We ran MACE-MPA-0 (machine-learned potential) on Si3GeSn2 [F222] and found that its bulk elastic modulus is 71 GPa. When FePtNi [P3m1] is calculated with r2SCAN meta-GGA, the electronic density of states near the Fermi level (within about 0.2 eV) is 0.800 states/eV per atom, the mean Fermi velocity ⟨vF⟩ is 4.300 10⁵ m/s, the spin polarization P close to the Fermi level is -58.49 % and the highest spin moment of any atom is 3.108 μ_B. When SnSiGe2 [R3m] is calculated with GFN1-xTB (tight binding), the cell volume per atom is 25.3 Å3/atom. When Ca2P [R-3m] (-0.5% biaxial strain in the (0001) plane) is calculated with WC, the computed energy band gap is 0.00 eV. When In4Se3S [R3m] (-2.4% biaxial strain in the (0001) plane) is calculated with r²SCAN+D3(BJ) (remark: doubtful: it includes the strain energy of another functional's geometry), the E_strain is 5.697 meV atom⁻¹. When MgCdPb2O4 [Pm] (+1.8% shear strain between [001] and [010]) is calculated with MACE-MPA-0+D3(BJ) (machine-learned potential), the E_strain is 0.083 meV atom⁻¹ and the shear stress τ is 0.080 GPa. When LiSi2N3 [Cmc2_1] is calculated with SCAN (remark: doubtful: it includes the strain energy of another functional's geometry), the formation energy per atom is -1.29 eV per atom. When ScInN2 [Pmn21] (+0.8% uniaxial strain along [001]) is calculated with GGA-PBEsol (remark: without LO-TO splitting), the ω_max(Γ) is 618 1/cm. We ran r²SCAN+rVV10 on α2-trititanium aluminide (+1% uniaxial strain along [0001]) and found that its E_strain is 0.993 meV atom⁻¹ and its σ (uniaxial, tension positive) is 1.854 GPa. When Hg3SeTe2 [P3m1] is calculated with GGA-PBE (remark: doubtful), the c44 is 11.38 GPa, the ν_VRH is 0.350, the longitudinal acoustic velocity (polycrystalline average) is 2.650 km/s, the polycrystalline transverse sound velocity is 1.272 km/s and the θD from elastic constants is 130.3 K. We ran PBE+U on Rb4MnNi3F12 [R-3m] and found that its computed k-mesh bandgap (can be wider than the actual bandgap, values under 0.1 eV given as 0) is 4.46 eV. When Ga2AsP [P3m1] is calculated with rSCAN, the computed energy band gap is 1.36 eV. Measurements on Ga2AsP (alloy, F-43m) find a band gap of 2.0 eV (300 K).